Computed values

## chalcopyrite zinc germanium arsenide in I-42d
r2SCAN+rVV10 results
atomic volume: 22.3 Å³/atom
measured: volume = 22.40 Å³/atom (diffraction)

## ordered Mo0.5W0.5O2 in P-421m
LDA results
atomic volume: 10.8 Å³/atom

## Ga6AlSb7 in I-4m2
PBEsol results
atomic volume: 28.6 Å³/atom

## NS2O in P-1, pressure: 4 GPa
HSE06+D3(BJ) results
atomic volume: 15.1 Å³/atom